DFT results

| crystal | space group | system | method | remark | result | experimental value |
|---|---|---|---|---|---|---|
| ScInN2 | P4/mmm | (110) surface, 9.1 Å film | HSEsol | - | theoretical E_gap 0.94 eV | - |
| hP12-WB2 | P63/mmc | Ta substituting for W, 25% Ta | PW91 | doubtful: the average over energy may be far from the value at the Fermi level itself, and can even change the other way | near-Fermi-level density of states (DOS, window half-width ≈ 0.4 eV) 0.267 states/eV per atom | - |
| GeSi3O8 | C2 | neutral F interstitial, 24-atom cell, from the pure elements | SevenNet-l3i5 (machine-learned potential) | - | formation energy E_f 0.27 eV | - |
| WMoSe2Te2 | P3m1 | Bi substituting for W, under +2.25% of biaxial strain in the (0001) plane, 1 in 4 | rev-vdW-DF2 | - | substitution energy E_sub 3.53 eV | - |
| SnS | Pnma | (010) surface, 4.0 Å film | PBE0@PBE | - | theoretical E_gap 2.51 eV | bulk SnS (Pnma): band gap 1.08 eV (300 K, optical absorption) |
| GeSi7 | Pm | - | DFT (PBE) | - | heat of formation 0.01 eV atom⁻¹ | - |
| Ta₂NbTe₆ | Cm, no. 8 | (010) slab, film thickness 5.4 Å | DFT (PBE) | - | electron work function 5.10 eV | - |
| MgCd₃S₂Se₂ | Cm, no. 8 | - | DFT (PBEsol) | - | electron effective mass 0.12 m₀ | - |
| NbW₂Mo₃C₆ | P3m1, no. 156 | - | DFT (r2SCAN) | - | cell length a 2.935 Å; unit-cell parameter c 17.04 Å | - |
| ordered Ga₀.₆Al₀.₄P | R3m, no. 160 | - | PET-OMAD-S+D3(BJ) (machine-learned potential) | - | cell volume per atom 19.7 Å³ per atom | - |
| RhCuAl₄ | I422, no. 97 | Cd(Al), 1 out of 16 | vdW-DF2 | - | near-Fermi-level density of states (DOS, window half-width ≈ 0.4 eV) 0.421 states/eV per atom | - |
| 1T-HfSe₂ | - | two-dimensional (2D) nanosheet, 1L | DFT (r2SCAN) | - | theoretical smallest direct gap 1.791 eV | bulk HfSe2 (1T, P-3m1): smallest direct gap 2.02 eV (reflectivity) |
| ordered In₀.₅Ga₀.₅S | R3m, no. 160 | - | PET-OMAD-S+D3(BJ) (machine-learned potential) | - | Voigt–Reuss–Hill shear modulus 20.81 GPa; VRH-averaged elastic modulus E 52.96 GPa; single-crystal elastic constant C11 92.54 GPa; single-crystal elastic constant C12 32.83 GPa; single-crystal elastic constant C13 18.38 GPa; single-crystal elastic constant C33 48.31 GPa | - |
| BiSbTe₃ | - | two-dimensional (2D) nanosheet | DFT (PBEsol) | - | conduction band minimum below the vacuum level 4.38 eV | - |
| HfWO₅ | Pmma, no. 51 | - | DFT (PBE) | - | cell volume per atom 12.7 Å³ per atom | - |
| WSeTe | - | Cl(Te) in a sheet, 1 out of 12 | DFT (LDA) | doubtful | electron work function 3.53 eV | - |
| TiSiGe | F222 | (110) surface, 8.4 Å film | DFT (PBE) | - | electron work function 4.00 eV | - |
| Na₂Li₂SeS₃ | P3m1, no. 156 | - | revPBE | - | electron effective mass 0.45 m₀ | - |
| Ta₂NbSi₆ | C222, no. 21 | Hf(Nb), 1 out of 4 | DFT (PBE) | - | cell length a 4.820 Å; unit-cell edge length b 8.340 Å; unit-cell parameter c 6.622 Å; ⟨d⟩ from the doped site to its 10 NNs 2.741 Å; relative change in volume per atom 0.738 % | - |
| GeSi₂N₄ | P2₁/m, no. 11 | (010) slab, film thickness 5.9 Å | WC | - | conduction band minimum below the vacuum level 4.42 eV | - |
| NbMo₂ReS₈ | Pmm2, no. 25 | - | DFT (LDA) | - | near-Fermi-level density of states (DOS, window half-width ≈ 0.4 eV) 0.389 states/eV per atom | - |
| CaF2-type PtAl₂ | - | (110) slab, film thickness 6.3 Å | DFT (r2SCAN) | doubtful | electron work function 4.59 eV | - |
| HgZn₅Se₆ | Pm, no. 6 | neutral V(Zn) (site 1 of 5), simulation box of 24 atoms | DFT (r2SCAN) | - | mean outward NN displacement Δr around the defect -0.088 Å; max. displacement of host atoms 0.183 Å | - |
| SnGe₂SeTe₂ | P3m1, no. 156 | Sb(Ge) (3-fold site), 1 out of 8 | PW91 | doubtful: it includes the strain energy of another functional's geometry | substitution energy E_sub 0.64 eV | - |
| CoNiAsI | P3m1, no. 156 | two-dimensional (2D) nanosheet, 4 monolayers | rev-vdW-DF2 | - | theoretical E_gap 0.00 eV | - |
| KNa₂AsO₄ | I-42m, no. 121 | Si(As), 1 out of 4 | PET-OMat-S+D3(BJ) (machine-learned potential) | - | substitution energy E_sub -2.31 eV | - |
| HfO2 | Pbca | - | PET-MAD-S 1.6 (machine-learned potential) | - | cell volume per atom 11.6 Å³ per atom | volume 11.04 Å³/atom (diffraction) |
| eta-AuSn₄ | Ccce, no. 68 | (001) slab, film thickness 13.0 Å | DFT (r2SCAN) | - | surface formation energy 0.47 J m-2 | - |
| Ni3Te2 | P21/m | - | DFT (PBEsol) | doubtful | heat of formation -0.21 eV atom⁻¹ | - |
| Cr3Te | Fm-3m | (110) surface, 8.3 Å film | DFT (LDA) | - | electron work function 4.32 eV | - |
| HfTiGe₂Si₂ | F222, no. 22 | - | DFT (PBE) | - | heat of formation -0.44 eV atom⁻¹ | - |
| La₂AlGaO₆ | R-3, no. 148 | - | rSCAN | doubtful: it includes the strain energy of another functional's geometry | mixing enthalpy with respect to R-3c LaGaO₃ and R-3c LaAlO₃ 3.959 meV/atom | - |